Computed values

Q: What does r2SCANh give for andradite (Ca₃Fe₂Si₃O₁₂)?
A: The spin moment of iron is 4.07 μB.

Q: What does DFT-HSE06 give for BiTeI (space group P3m1)?
A: The E_form is -0.40 eV atom⁻¹.
In experiments on BiTeI (P3m1), the formation enthalpy is -82.58 kJ/mol, or -0.2853 eV/atom (298 K, EMF data of Aliev and Babanly 2008).

Q: What does MS2 give for wurtzite CuH?
A: The calculated band gap Eg is 0.68 eV.

Q: What does revTPSS give for spinel Tm₂CdS₄?
A: The cell volume per atom is 24.6 A^3/atom.

Task: estimate the HSEsol result for NiCr₂O₄ (space group Fd-3m) (remark: in the listed cell's axes, as a mean over any domains of the calculated Imma structure).
Answer: C11 273 GPa, C12 182 GPa, C13 182 GPa, C33 273 GPa, C44 90.6 GPa and C66 90.6 GPa
In experiments on it, the C11 is 252 GPa (spinel), the C12 is 140 GPa (spinel) and the C44 is 83.5 GPa (spinel).

Task: estimate the r2SCAN+U result for Gd2CuO4 (space group I4/mmm) (remark: in its own antiferromagnetic order).
Answer: total magnetic moment per atom 0.00 μB/atom

Task: estimate the DFT-r2SCAN result for Sr₂CuO₂Br₂ (space group I4/mmm).
Answer: E_form -2.19 eV atom⁻¹

Task: estimate the BLYP result for B2 ErAu.
Answer: E_form -0.97 eV atom⁻¹

Task: estimate the BLYP result for Cs2W3O9(TeO3) (space group P63).
Answer: B0 41 GPa

Q: What does r2SCAN+rVV10 give for Ru₂VSi (space group Fm-3m)?
A: The E_form is -0.65 eV atom⁻¹.

Q: What does PBE+D3 give for FeSi₂ (space group Cmce)?
A: The cell volume per atom is 12.1 A^3/atom.
When it is measured, the volume is 12.54 Å³/atom (diffraction).

Task: estimate the PBE0 result for SbF₃ (space group Ama2).
Answer: cell volume per atom 17.8 A^3/atom
Measurements on it find a volume of 16.76 Å³/atom (diffraction).

Q: What does r2SCAN+D3 give for wurtzite CdS (space group P63mc)?
A: The unit-cell parameter a is 4.144 angstrom and the unit-cell edge length c is 6.728 angstrom.
Experiment gives CdS (P63mc) a = 4.136, c = 6.714 Å (hexagonal, 300 K).

Task: estimate the DFT-PBEsol result for wittichenite (BiCu₃S₃) (remark: it relaxed far from the starting structure).
Answer: frequency of the highest optical mode at Γ with LO–TO splitting 355 cm^-1

Task: estimate the vdW-DF-cx result for MnAl₂O₄ spinel (space group Fd-3m).
Answer: effective isotropic shear modulus μ 74.8 GPa, tensile modulus (isotropic) 198 GPa, isotropic Poisson ratio ν 0.325, C11 263 GPa, C12 152 GPa and C13 152 GPa
Experimentally, it has a shear modulus of 88.7 GPa (single crystal, Brillouin scattering), a C11 of 271.3 GPa (single crystal, Brillouin scattering) and a C12 of 164.8 GPa (single crystal, Brillouin scattering).

Task: estimate the HSE06+D3 result for CeIn₃ (space group Pm-3m).
Answer: cell volume per atom 24.7 A^3/atom
In the lab, it shows a volume of 25.80 Å³/atom (diffraction).

Task: estimate the QSGW with the vertex result for orthorhombic PdSe₂ (at the r²SCAN equilibrium geometry).
Answer: calculated smallest direct gap 1.48 eV

Q: What does HSE06+D3 give for pyrite-type ZnS₂?
A: The calculated band gap Eg is 2.53 eV.
When it is measured, the band gap is 2.7 eV.

Q: What does r2SCAN+rVV10 give for Fe2MnGa (space group Fm-3m)?
A: The spin moment of iron is 2.58 μB and the spin moment of manganese is 3.44 μB.

Task: estimate the QSGW result for SbSeI (space group Pnma) (on the r2SCAN+rVV10 structure).
Answer: calculated smallest direct gap 2.45 eV

Task: estimate the DFT-r2SCAN result for Tl₂Hg₃S₄ (space group C2/c).
Answer: cell volume per atom 26.9 A^3/atom
Experimentally, it has a volume of 25.07 Å³/atom (293 K, diffraction).

Task: estimate the rVV10 result for EuZn2P2 (space group P-3m1).
Answer: longitudinal sound speed 4.56 km/s, transverse sound velocity vt 2.61 km/s and θ_Debye 316 K

Task: estimate the MS2 result for L12 ZrRh₃.
Answer: effective isotropic shear modulus μ 132 GPa, tensile modulus (isotropic) 335 GPa, isotropic Poisson ratio ν 0.265, C11 366 GPa, C12 174 GPa and C13 174 GPa

Q: What does r2SCAN with independent particles and HSE06's gap, at 589 nm give for beta-LiGaO₂ (at the r²SCAN equilibrium geometry)?
A: The refraction index is 1.74 and the birefringence magnitude is 0.0124.
When it is measured, the refractive index is 1.72 (single crystal, at 2800 nm, greatest principal value, x and z indices not resolved).

Task: estimate the PBE0 result for HoCoO3 (space group Pnma) (on the r2SCAN+U structure) (remark: 4f levels left out).
Answer: calculated smallest direct gap 3.98 eV

Q: What does DFT (LDA) give for Mo2N (space group I41/amd)?
A: The spin moment of molybdenum is 0.00 μB.

Q: What does r2SCAN, with HSE06's ε∞ give for Ba2GdNbO6 (space group I4/m) (remark: with the DFT code's ε∞)?
A: The εs is 45.3.
As measured, it has a static permittivity of 40 (Hakki-Coleman resonator).

Task: estimate the DFT-r2SCAN result for ErFeO₃ orthoferrite.
Answer: unit-cell parameter a 5.574 angstrom, b-axis lattice constant 7.556 angstrom and unit-cell edge length c 5.212 angstrom
As measured, it has a = 5.593, b = 7.602, c = 5.269 Å (295 K, powder XRD, on the paper's own axes).

Task: estimate the DFT-PBE result for CdSiP2 (space group I-42d).
Answer: longitudinal sound speed 5.72 km/s, transverse sound velocity vt 3.18 km/s and θ_Debye 375 K
In experiments on it, the Debye temperature is 282 K (chalcopyrite).

Task: estimate the vdW-DF2 result for CaB4O7 (space group P21/c).
Answer: E_form -2.82 eV atom⁻¹
In experiments on CaB4O7 (P21/c), the formation enthalpy is -798.8 kcal/mol (single crystal, 298 K).

Task: estimate the r2SCAN+D4 result for LaNiC₂ (space group Amm2).
Answer: cell volume per atom 13.8 A^3/atom

Q: What does PBE0 give for 2H-MoSe₂?
A: The unit-cell parameter a is 3.280 angstrom and the unit-cell edge length c is 14.578 angstrom.
Experiment gives it a = 3.289, c = 12.92 Å (2H, powder X-ray diffraction).